rhombohedral PtPdNi4 (space group R-3m) | PBE | average volume per atom 13 Å³/atom
trigonal Ga5AlPAs5 (space group P3m1), [1-100] axis strained uniaxially by +1.5% | PBE | average volume per atom 23 Å³/atom
rhombohedral ordered In0.5Ga0.5N (space group R3m) | r2SCAN | average volume per atom 14 Å³/atom
tetragonal Pb2HfSnO6 (space group P4/mmm) | SevenNet-0 (machine-learned potential) | average volume per atom 14 Å³/atom
monoclinic ScIn4AlN6 (space group Cm) | PBE | average volume per atom 15 Å³/atom
hexagonal IrCoGe (space group P6_3/mmc), 3 GPa | PBEsol | average volume per atom 12 Å³/atom
orthorhombic Fe2Co (space group Fmmm), +0.75% biaxial strain parallel to (010) | PET-OMat-S (machine-learned potential) | average volume per atom 12 Å³/atom
tetragonal ordered KCl0.5I0.5 (space group P4/mmm), 1 GPa | PET-OMat-S (machine-learned potential) | average volume per atom 33 Å³/atom
trigonal Pb2MgS2Se (space group P3m1) | LAK | average volume per atom 26 Å³/atom
hexagonal ThAu2 (space group P6/mmm) | PET-OMat-S (machine-learned potential) | average volume per atom 23 Å³/atom; vs experimental value: volume 22.06 Å³/atom (diffraction)
rhombohedral ScSbO3 (space group R-3) | r2SCAN | average volume per atom 14 Å³/atom
orthorhombic Mo3ReS8 (space group Imm2), +1% biaxial strain parallel to (001) | LDA | average volume per atom 17 Å³/atom
rutile manganese(II) fluoride (space group P4_2/mnm) | MACE-MPA-0 (machine-learned potential) | average volume per atom 14 Å³/atom; vs experimental value: volume 13.10 Å³/atom (diffraction)
trigonal ordered Ge0.25Si0.75 (space group P3m1), +2.4% biaxial strain parallel to (0001) | CHGNet 0.3.0 (machine-learned potential) | average volume per atom 22 Å³/atom
monoclinic GaNbS2Se2 (space group Pm) | PBE+D3(BJ) | average volume per atom 22 Å³/atom
cubic cesium antimonide (space group Fm-3m), 2 GPa | LDA | average volume per atom 39 Å³/atom
triclinic RbV3P5O19 (space group P1) | PBE+U | average volume per atom 15 Å³/atom
trigonal NbWMo (space group P3m1), 4 GPa | r2SCAN | average volume per atom 16 Å³/atom
tetragonal ordered Mg0.75Cd0.125Zn0.125O (space group P4/mmm) | PET-MAD-S 1.6 (machine-learned potential) | average volume per atom 10 Å³/atom
tetragonal Mo3Ni2Si10 (space group I4/mmm) | PBE | average volume per atom 15 Å³/atom
orthorhombic Sr2ZrRuO6 (space group Pmm2) | MACE-MPA-0 (machine-learned potential) | average volume per atom 14 Å³/atom
L12 scandium trialuminide | LDA | average volume per atom 16 Å³/atom
Ga2AlP2Sb (space group I-4m2) | PBE | average volume per atom 24 Å³/atom
monoclinic ordered InP0.2As0.8 (space group Cm) | AM05 | average volume per atom 28 Å³/atom